Simulation summary

PBEsol run on Ga2InP3 (space group I-4m2) finished: density = 4.412 g/cm³, mean distance to the nearest neighbour = 2.395 Å, lattice constant a = 3.941 Å, lattice constant c = 16.82 Å, mean distance from the P site to its 4 nearest neighbours = 2.420 Å
EAM (force field) run on Co3Fe3Ni5Pt (space group Pm), -2.4% strain applied along the [001] axis finished: volume = 11 Å³ per atom
optB88-vdW run on SSeZr (space group C2/m) finished: computed band gap = 0.6 eV [measured: SSeZr (alloy, P-3m1): band gap 1.32 eV (optical absorption)]
r2SCAN run on Nb2O5 (space group Cmmm), -1% uniaxial strain along [001] finished: volume = 14 Å³ per atom [measured: unstrained Nb2O5 (C2/c): volume 11.91 Å³/atom (diffraction)]
r2SCAN+D3(BJ) run on Bi2OS2 (space group P4/nmm) finished: density = 7.638 g/cm³, mean distance to the nearest neighbour = 2.498 Å, lattice constant a = 3.947 Å, lattice constant c = 13.90 Å, mean distance from the S site to its first shell of neighbours = 2.751 Å [measured: a = 3.961, c = 13.808 Å (powder XRD)]
WC run on Hf4Ti4Si5 (space group Cmmm) finished: density of states within about 0.4 eV of the Fermi level = 0.844 states/eV per atom
r2SCAN run on MnO2 (space group P42nm) finished: net moment = 0.0 μB per atom
PBE run on ZnSn2GeO4 (space group Cm), -1.2% biaxial strain in the (100) plane finished: energy relative to the unstrained cell = 2.253 meV/atom, mean in-plane stress, positive in tension = -1.569 GPa
LDA run on AlGaIn2O6 (space group P-6m2) finished: hole mass (harmonic mean over directions) = 1.823 m_e
MACE-MPA-0+D3(BJ) (machine-learned potential) run on AgGaCl4 (space group C2/m) finished: energy of formation = -1.0 eV per atom
LDA run on B20 manganese monosilicide finished: density of states within about 0.2 eV of the Fermi level = 0.946 states/eV per atom, spin polarisation near the Fermi level = -7.58 %, largest spin moment on one atom = 0.610 μB [measured: ordered moment 0.4 μB (B20, for Mn, approximate, helical ordered state)]
PBEsol run on ReSSe3W, nanosheet finished: energy of formation = -0.4 eV per atom
AM05 run on CoInO3 (space group P4mm), at 6 gigapascals (remark: doubtful) finished: density of states within about 0.2 eV of the Fermi level = 0.389 states/eV per atom
PBEsol run on enargite-type copper thiophosphate (remark: doubtful) finished: mean electronic relative permittivity = 10.24, long-wavelength refractive index (mean over directions) = 3.200
PBE run on cubic double perovskite SFMO, at 4.5 gigapascals finished: net moment = 0.4 μB per atom [measured: Sr2FeMoO6 (tetragonal double perovskite, I4/m) at ambient pressure: saturation moment per atom 0.325 μB (polycrystal, 100 K, magnetisation curve)]
PBE run on AlInN2 (space group R-3m) finished: volume = 11 Å³ per atom
HSE06 run on HfN8Si4Zr (space group Pm) finished: computed smallest direct gap = 3.381 eV
PBEsol run on CoRu (space group P3m1) finished: density = 11.05 g/cm³, mean distance to the nearest neighbour = 2.513 Å, lattice constant a = 2.592 Å, lattice constant c = 12.40 Å, mean distance from the Ru site to its 12 nearest neighbours = 2.589 Å
PBEsol run on Ge3N8Si2Sn (space group Pm), +2% (001) biaxial strain finished: longest distance from N to its first shell of neighbours = 2.015 Å, strain normal to the (001) plane = -1.535 %
PET-OMat-S (machine-learned potential) run on tetragonal WSi2 (space group I4/mmm), -2% uniaxial strain along [001] finished: energy relative to the unstrained cell = 8.011 meV/atom, uniaxial stress, positive in tension = -9.489 GPa
PBEsol run on Au7Zn (space group P2/m), +0.75% strain applied along the [010] axis finished: longest distance from Zn to its first shell of neighbours = 2.942 Å, mean transverse strain = -0.296 %
PBE+D3(BJ) run on SbSc3Se3Te3 (space group Pm) finished: hole mass (harmonic mean over directions) = 0.333 m_e
PBEsol run on MnAs (space group P63/mmc) finished: lattice constant a = 3.573 Å, lattice constant c = 5.349 Å, density = 7.294 g/cm³, mean distance to the nearest neighbour = 2.458 Å [measured: a = 3.71, c = 5.69 Å (NiAs type), density 6.18 g/cm³]
rVV10 run on BiO2 (space group P42/mnm) (remark: doubtful: it includes the strain energy of another functional's geometry) finished: energy of formation = -1.1 eV per atom